First-principles data

[hybrid DFT (HSE06)] Bi2CdO4 [I4_1/amd]: ε_s = 24
[DFT (r2SCAN)] Sc3P2S [Immm]: total magnetic moment per atom = 0.0 μB per atom
[r²SCANh] Cu2CdO4 [I4_1/a]: theoretical smallest direct band-gap energy E_g,dir = 1.43 eV, density = 6.82 g/cm3, E_compound − E_competing phases = 2 meV atom⁻¹
[DFT (r2SCAN)] Y2CuAl3 [R-3m]: heat of formation = -0.5 eV per atom
[r²SCAN+rVV10, from the optical spectrum] NiCu6Zn12 [R-3]: plasma frequency of the conduction electrons = 5.77 eV
[r²SCAN+U] CuNiMnO4 [P4322]: largest site-resolved magnetic moment = 2.66 μ_B, saturation magnetization = 0.66 T, energy by which FM order is favored over the best competing order = 4 meV per magnetic atom
[DFT (r2SCAN)] Li6Mg [R-3], (11-20) surface plane (remark: perhaps lowered by a distortion): γ_surf = 0.6 J m-2
[DFT (r2SCAN)] ScAsO3 [R3m]: high-frequency dielectric constant = 3.75, lowest optical phonon frequency at Γ = 181 1/cm, highest optical phonon frequency for q → 0 including the nonanalytic term = 765 1/cm, average polar-mode frequency ⟨ω⟩ = 371 1/cm
[DFT (r2SCAN)] In2Zr5N3 [R-3m]: density = 7.39 g/cm3, E_compound − E_competing phases = 15 meV atom⁻¹, cohesive energy = 6.11 eV per atom, D(E_F) = 0.41 per eV per atom
[r²SCAN+rVV10] C14 MoBe2 [P6_3/mmc]: shear modulus G = 165 GPa, modulus of elasticity = 391 GPa
[DFT (r2SCAN)] Ag2CdSiTe3S [Cm], (001) surface plane (remark: may be polar): γ_surf = 0.6 J m-2
[DFT (r2SCAN)] Ir2Si [Pnma]: rms group velocity of electrons at the Fermi energy = 3.45 10⁵ m/s, ω_p (E ∥ a) = 3.43 eV, plasma frequency along the b axis = 3.35 eV, ω_p (E ∥ c) = 2.72 eV
[DFT (r2SCAN)] Sr2Ga7Ge [P-4m2]: heat of formation = -0.4 eV per atom
[r²SCAN+U] NaMnO2 [Pmmn]: mean atomic volume = 11 Å³/atom [observed: volume = 10.84 Å³/atom (diffraction)]
[DFT (r2SCAN)] Au6Cd8Al [R-3], (2-1-13) surface plane: γ_surf = 0.7 J m-2
[hybrid DFT (HSE06)] AgZnGaTe3 [C222_1]: theoretical band-gap energy = 1.4 eV
[DFT (r2SCAN)] NaSr3 [Pm-3m] (remark: the magnetic order is undecided): largest site-resolved magnetic moment = 0.04 μ_B, saturation magnetization = 0.02 T, absolute value of the spin polarization at E_F = 17 %, energy by which FM order is favored over the best competing order = 0.0 meV per magnetic atom
[HSE06, on the structure from r²SCAN+rVV10, of the electrons alone, at long wavelengths] CsMgI3 [P6_3/mmc]: HSE06 birefringence = 0.020, n_HSE06 = 1.863
[DFT (r2SCAN)] Ti4WC5 [C2/m]: Allen–Dynes logarithmic average frequency = 33.8 meV, intrinsic London penetration depth calculated with r²SCAN = 51 nm, intrinsic coherence length ξ_0 from r²SCAN = 251 nm, Fermi-surface variation of the superconducting energy gap Δ calculated with r2SCAN = 49 %, twice the first moment of the Eliashberg function α²F(ω) in r2SCAN = 1167 meV²
[r²SCAN, of the electrons alone, at long wavelengths] Ti3GeO8 [Cmmm]: double refraction = 0.223, n = 2.499
[hybrid DFT (HSE06)] Zr15VO32 [P1]: theoretical fundamental gap including spin–orbit effects = 3.33 eV
[r²SCAN+U] Gd2MoO6 [I41/acd]: density = 7.00 g/cm3, E_compound − E_competing phases = 11 meV atom⁻¹
[DFT (r2SCAN)] La4ZnTe3 [Cmmm]: second-highest principal plasma energy divided by the highest = 0.73, fraction of incident solar radiation absorbed by a flat surface = 57 %, light transmittance τ_v of a layer of thickness 10 nm under daylight illumination = 67 %, localized surface plasmon resonance quality factor −ε_1/ε_2 at 633 nm = 0.00, spectral reflectance at 633 nm = 31 %, polarised reflectance contrast ΔR at 633 nm = 5 points
[DFT (r2SCAN)] HfTa2N [P4/nmm]: second-highest principal plasma energy divided by the highest = 1, fraction of incident solar radiation absorbed by a flat surface = 37 %, light transmittance τ_v of a layer of thickness 10 nm under daylight illumination = 32 %, localized surface plasmon resonance quality factor −ε_1/ε_2 at 633 nm = 0.58, spectral reflectance at 633 nm = 62 %, polarised reflectance contrast ΔR at 633 nm = 10 points